Calculated properties

Task: estimate the PET-MAD-S 1.6 (machine-learned potential) result for Li2MgCl2Br2 (Cmmm) (remark: without LO-TO splitting).
Answer: highest phonon wavenumber at q = 0 (without LO–TO splitting) 355 cm-1

Task: estimate the PBEsol result for trigonal TiTa4CN4 (P3m1) (remark: without LO-TO splitting).
Answer: highest phonon wavenumber at q = 0 (without LO–TO splitting) 673 cm-1

Task: estimate the r2SCAN result for trigonal Ga2In4P3As3 (P3m1) (at 4 gigapascals) (remark: without LO-TO splitting).
Answer: highest phonon wavenumber at q = 0 (without LO–TO splitting) 387 cm-1

Q: What does r2SCAN give for cubic Ni5Sc (F-43m) (+0.8% equibiaxial strain in (111)) (remark: without LO-TO splitting)?
A: The highest phonon wavenumber at q = 0 (without LO–TO splitting) is 395 cm-1.

Task: estimate the PET-OMAD-S (machine-learned potential) result for monoclinic GeSiCSn (Cc) (at 5 gigapascals) (remark: without LO-TO splitting).
Answer: highest phonon wavenumber at q = 0 (without LO–TO splitting) 786 cm-1

Q: What does PBEsol give for rhombohedral Al5N2P2Sb (R3m) (+1.5% [11-20] uniaxial strain) (remark: without LO-TO splitting)?
A: The highest phonon wavenumber at q = 0 (without LO–TO splitting) is 698 cm-1.

Task: estimate the HSE06 result for LaCuSi (P63/mmc) (remark: without LO-TO splitting).
Answer: highest phonon wavenumber at q = 0 (without LO–TO splitting) 275 cm-1

Task: estimate the PBEsol result for rhombohedral CdSe (R3m) (using the CdS cell parameters) (remark: without LO-TO splitting).
Answer: highest phonon wavenumber at q = 0 (without LO–TO splitting) 234 cm-1

Task: estimate the rVV10 result for GeTe (P3m1) (remark: without LO-TO splitting).
Answer: highest phonon wavenumber at q = 0 (without LO–TO splitting) 188 cm-1
As measured, GeTe (rhombohedral, R3m) has a highest zone-centre phonon of 122 cm⁻¹ (A1 mode, Raman).

Task: estimate the r2SCAN+D3(BJ) result for TeP2O6F2 (P-3) (-0.5% biaxial strain in the (0001) plane) (remark: without LO-TO splitting).
Answer: highest phonon wavenumber at q = 0 (without LO–TO splitting) 1070 cm-1

Task: estimate the r2SCAN result for B2 TiCu (Pm-3m) (on the lattice of TiRu) (remark: without LO-TO splitting).
Answer: highest phonon wavenumber at q = 0 (without LO–TO splitting) 209 cm-1

Q: What does r2SCAN give for tetragonal Sr2FrF5 (I4/mmm) (remark: without LO-TO splitting)?
A: The highest phonon wavenumber at q = 0 (without LO–TO splitting) is 347 cm-1.

Task: estimate the MACE-MPA-0 (machine-learned potential) result for monoclinic NbScMg2O6 (C2/m) (remark: without LO-TO splitting).
Answer: highest phonon wavenumber at q = 0 (without LO–TO splitting) 765 cm-1

Q: What does r2SCAN+D3(BJ) give for rhombohedral ThOHI (R-3m) (remark: without LO-TO splitting)?
A: The highest phonon wavenumber at q = 0 (without LO–TO splitting) is 1230 cm-1.

Q: What does r2SCAN give for BaMgAl (I4/mmm) (+2% uniaxial strain along [110]) (remark: without LO-TO splitting)?
A: The highest phonon wavenumber at q = 0 (without LO–TO splitting) is 288 cm-1.

Q: What does PBEsol give for tetragonal CoLuPO (P4/nmm) (remark: without LO-TO splitting)?
A: The highest phonon wavenumber at q = 0 (without LO–TO splitting) is 567 cm-1.

Task: estimate the HSE12s+SOC result for Ti3SnO8 (P-43m) (on the lattice of Zr3SnO8) (remark: without LO-TO splitting).
Answer: highest phonon wavenumber at q = 0 (without LO–TO splitting) 714 cm-1

Task: estimate the PBEsol result for δ′-NbN (P63/mmc) (+1.6% uniaxial strain along [0001]) (remark: without LO-TO splitting).
Answer: highest phonon wavenumber at q = 0 (without LO–TO splitting) 645 cm-1

Q: What does PET-OMat-S (machine-learned potential) give for tetragonal Al2SiTe (I-42d) (remark: without LO-TO splitting)?
A: The highest phonon wavenumber at q = 0 (without LO–TO splitting) is 458 cm-1.

Task: estimate the PBEsol result for stannite-type SnCdCu2Te4 (+2.25% strain along the [100] axis, no transverse cell relaxation) (remark: without LO-TO splitting).
Answer: highest phonon wavenumber at q = 0 (without LO–TO splitting) 178 cm-1
In the lab, unstrained SnCdCu2Te4 (I-42m) shows a highest zone-centre phonon of 196 cm⁻¹ (powder, Raman).

Q: What does WC give for BaPdP (P63/mmc) (remark: without LO-TO splitting)?
A: The highest phonon wavenumber at q = 0 (without LO–TO splitting) is 289 cm-1.

Task: estimate the r2SCAN result for tetragonal BiRbFr2H2F4 (I4/mmm) (remark: without LO-TO splitting).
Answer: highest phonon wavenumber at q = 0 (without LO–TO splitting) 1278 cm-1

Q: What does SevenNet-0 (machine-learned potential) give for Rb2GeSeTe (P21/m) (remark: doubtful: it relaxed to a cell whose proportions differ from the given one's by over 8%; without LO-TO splitting)?
A: The highest phonon wavenumber at q = 0 (without LO–TO splitting) is 253 cm-1.

Task: estimate the PBEsol result for AlNb2C MAX phase (P6_3/mmc) (remark: without LO-TO splitting).
Answer: highest phonon wavenumber at q = 0 (without LO–TO splitting) 655 cm-1

Q: What does SevenNet-0 (machine-learned potential) give for Sc3CoAu2 (P4/mmm) (remark: without LO-TO splitting)?
A: The highest phonon wavenumber at q = 0 (without LO–TO splitting) is 203 cm-1.

Task: estimate the SevenNet-l3i5 (machine-learned potential) result for Y4CS2 (Cmmm) (remark: without LO-TO splitting).
Answer: highest phonon wavenumber at q = 0 (without LO–TO splitting) 421 cm-1

Task: estimate the r2SCAN+D3(BJ) result for stibnite Sb2S3 (+1.5% equibiaxial strain in (001)) (remark: without LO-TO splitting).
Answer: highest phonon wavenumber at q = 0 (without LO–TO splitting) 343 cm-1

Q: What does PET-OMat-S (machine-learned potential) give for cubic CuCo7 (Fm-3m) (remark: without LO-TO splitting)?
A: The highest phonon wavenumber at q = 0 (without LO–TO splitting) is 276 cm-1.

Task: estimate the r2SCAN result for monoclinic SnCdCu2Se3Te (Cm) (-1.5% equibiaxial strain in (010)) (remark: without LO-TO splitting).
Answer: highest phonon wavenumber at q = 0 (without LO–TO splitting) 225 cm-1

Q: What does PBEsol give for trigonal Pb5Ge4Si3 (P3m1) (remark: without LO-TO splitting)?
A: The highest phonon wavenumber at q = 0 (without LO–TO splitting) is 375 cm-1.

Q: What does r2SCAN give for CsTlY2Se4 (P-6m2) (remark: without LO-TO splitting)?
A: The highest phonon wavenumber at q = 0 (without LO–TO splitting) is 229 cm-1.

Task: estimate the HSE06 result for cubic ZnCo4Sc (F-43m) (remark: without LO-TO splitting).
Answer: highest phonon wavenumber at q = 0 (without LO–TO splitting) 350 cm-1